Calculated properties

Co₃Au₂O₆ in #164 by r2SCAN+U => volume 10.6 Å³/atom
SrCaLu₂O₅ in #11 by DFT (r2SCAN) => volume 14.2 Å³/atom
LuMgCo2 in Pmma by DFT (r2SCAN) => formation energy -0.10 eV/atom
AgRuO(PO₄) in #12 by r2SCAN+rVV10 => total magnetic moment per atom 0.00 μ_B/atom
Gd₂NbO₅ in #85 by DFT (r2SCAN) => ρ 8.38 g/cm3, E_coh 7.00 eV/atom
Ti₂S in #58 by r2SCAN+DMFT at 600 K with a fixed double counting, paramagnetic => Eg (DMFT, paramagnetic) 0.0 eV, DMFT mass enhancement 1.20, DMFT electronic specific heat coefficient per formula unit 4.9 mJ/(mol K²), max. local √⟨m_z²⟩ (DMFT) 1.63 μ_B, largest screened local moment along one axis from paramagnetic DMFT 0.10 μ_B; vs expt.: band gap = 0 eV (metallic, no gap)
CuO in #131 by DFT (r2SCAN) => modulus of rigidity 29 GPa, Young's modulus E 83 GPa; vs expt.: CuO (C2/c): shear modulus = 47 GPa (polycrystal, measured elastic data extrapolated to full density), Young's modulus = 125 GPa (polycrystal, measured elastic data extrapolated to full density)
Ca5P3 in C2/m by hybrid DFT (HSE06) => computed energy band gap 0.00 eV
CoBe₂ in #139 by DFT (r2SCAN) => ρ 5.13 g/cm3, E_hull (compound itself excluded from the hull) 27 meV per atom, E_coh 4.30 eV/atom, total DOS at the Fermi energy 0.28 per eV per atom
Sr₈CoBi₃N₃ in #123 by r2SCAN+rVV10 => volume 26.6 Å³/atom
Mn₂InGaAl₂Te₆Se₂ in #6 by r2SCAN+rVV10 => formation energy -0.57 eV/atom
Cd₂Au₂S₃ in #187 by DFT (r2SCAN) => volume 25.2 Å³/atom
In₂B₃ in #71 by DFT (r2SCAN) => volume 15.3 Å³/atom
MgInO₂ in #58, species: O2 by DFT (r2SCAN) => −ΔE_rxn for O₂ uptake 6.13 eV per molecule, O₂ uptake by weight in the first reaction step 4.7 %
Cu₃Rh₂Ir₆PS₁₆(1 0 0) surface in #121 by DFT (r2SCAN) => E_vac − EF 5.20 eV
Zn2CoF6 in C2 by r2SCAN+U => formation energy -2.47 eV/atom
perovskite-type HoRh₃B by DFT (r2SCAN) (remark: 4f moments left out; the magnetic order is undecided) => total magnetic moment per atom 0.10 μ_B/atom
Mo3Fe2 in P4/m by DFT (r2SCAN) => modulus of rigidity 68 GPa, Young's modulus E 184 GPa
MnRuAs in #189, transition: Curie by r2SCAN disordered spins => Curie temperature TC in the mean-field approximation from the spin-disordered state 884 K
HgReO₃ in #129 by r2SCAN+rVV10 => volume 15.8 Å³/atom
HfPtAl(1 1 0) surface in #216 by DFT (r2SCAN) => surface energy σ 1.79 J/m2
CoMoF₅ in #82 by r2SCAN+U => ρ 4.16 g/cm3, E_hull (compound itself excluded from the hull) 86 meV per atom
Hf2CuSi3 in Imma by DFT (r2SCAN) => volume 15.7 Å³/atom
MnF₂ in #187 by r2SCAN+U => formation energy -2.79 eV/atom; vs expt.: MnF2 (P42/mnm): formation enthalpy = -190 kcal/mol (298 K)